Formula	Space group	Case	Theory	Remark	Result	experiment
tantalum tungsten oxide (Ta3WO6)	R3	hafnium-for-tantalum substitution (site 3 of 3), 1 in 12	r2SCAN meta-GGA	-	⟨d⟩ from the doped site to its 6 NNs 2.101 Å	-
Ta2Mn7FeCd2	Pm	-	PBEsol+DMFT	-	largest lasting magnetic moment of any d shell in the paramagnetic regime 0.971 μB; largest instantaneous d-shell magnetic moment 2.218 μB; quasiparticle mass enhancement 2.078	-
francium thallium chloride (FrTl2Cl3)	I4/mmm	(100) face, 9.4 Å film	HSE06 hybrid DFT	-	surface formation energy 0.1 J/m^2	-
TaIr	Pmma	(001) surface, 4.8 Å film	r2SCAN+SOC	doubtful: it includes the strain energy of another functional's geometry	surface formation energy 2.2 J/m^2	-
gadolinium bismuth oxide (Gd2BiO2)	Fmmm	-	PET-OMat-S (machine-learned potential)	-	volume 21 Å³/atom	-
tantalum niobium molybdenum carbide (TaNb6MoC4)	P3m1	neutral molybdenum-site vacancy, 48-atom cell, from the pure elements	r2SCAN+SOC	doubtful: it includes the strain energy of another functional's geometry	E_f 4.1 eV	-
Fe-Co-Pd-Ni compound Fe4CoPd2Ni	P4/mmm	-	optPBE-vdW	-	DOS within ~0.4 eV of E_F 0.972 states/eV per atom; spin polarization P close to the Fermi level -41.74 %; largest atomic spin magnetic moment 2.678 μB	-
ordered PbSn2S1.5Se1.5	P3m1	indium-for-tin substitution (site 4 of 4), 1 in 12	SOGGA	-	calculated ε(lowest unoccupied) − ε(highest occupied) 0.000 eV	-
Pt3Sn4	R-3m	-	optB88-vdW	doubtful: it includes the strain energy of another functional's geometry	ΔH_f -0.3 eV atom⁻¹	-
ZrSiS4	P2/m	-	PET-OMat-S+D3(BJ) (machine-learned potential)	-	bulk modulus 42 GPa	-
2H-SnS2	P-3m1	Bi substituting for Sn, 1 in 9	rev-vdW-DF2	doubtful	calculated widest DOS gap near the Fermi level E_F 0.709 eV	undoped SnS2 (P-3m1): band gap = 2.34 eV (indirect absorption edge at 5-300 K)
potassium silver osmium chloride (KAgOsCl6)	P312	selenium-for-chlorine substitution, 1 in 18	r2SCAN meta-GGA	doubtful: the cells may differ in a second way, such as a distortion that only some of them made, so their differences needn't come from the stated change	ΔE_sub 1.3 eV	-